Crystal & Symmetry & System & Theory & Average volume per atom [Å³/atom] & expt. \\
\hline
TiGe (titanium germanide) & #216 & - & rSCAN & 25 & - \\
Hf5CN4 & R-3m & - & DFT (LDA) & 11 & - \\
PdAuBi₈ intermetallic & #21 & (100) biaxial strain, ε = -1% & PET-OMat-S (machine-learned potential) & 29 & - \\
LiAuO (lithium gold oxide) & #15 & at 2.5 GPa & SevenNet-0+D3(BJ) (machine-learned potential) & 13 & - \\
NaSn₂As₂ (sodium tin arsenide) & #166 & at 2 GPa & DFT-PBE & 26 & NaSn2As2 (R-3m) at ambient pressure: volume = 25.55 Å³/atom (diffraction) \\
rutile (TiO₂) & - & (001) biaxial strain, ε = -0.75% & Buckingham (force field) & 10 & unstrained TiO2 (P42/mnm): volume = 10.40 Å³/atom (diffraction) \\
InSe (indium selenide) & #58 & Pnnm before geometry optimization & DFT-PBEsol & 25 & - \\
rutile MnF2 & P42/mnm & - & DFT-PBEsol & 13 & volume = 13.10 Å³/atom (diffraction) \\
K2NiF4-type Sr₂CrO₄ & - & - & DFT-PBE & 13 & Sr2CrO4 (Pna21): volume = 14.80 Å³/atom (diffraction) \\
Sr2HgB2O6 & R-3m & -3% biaxial strain in the (0001) plane & DFT-PBE & 13 & - \\
ordered Mg₀.₅Zn₀.₅O & #156 & (10-10) biaxial strain, ε = -1% & DFT-PBEsol & 9 & - \\
T2-MgAl2C2 & P-3m1 & - & DFT (LDA) & 11 & volume = 11.49 Å³/atom (298 K, diffraction) \\
cubic SrTiO₃ & #221 & at 8 GPa & DFT-PBEsol & 11 & SrTiO3 (Pm-3m) at ambient pressure: volume = 11.91 Å³/atom (diffraction) \\
NbWO₅ (niobium tungsten oxide) & #107 & at 20 GPa & DFT-PBEsol & 13 & - \\
corundum-type Ti₂O₃ & #167 & (10-10) biaxial strain, ε = +2% & GFN1-xTB (tight binding) & 10 & unstrained Ti2O3 (R-3c): volume = 10.53 Å³/atom (diffraction) \\
VReS4 & P-3m1 & +0.5% biaxial strain in the (0001) plane & PBE+D3(BJ) & 17 & - \\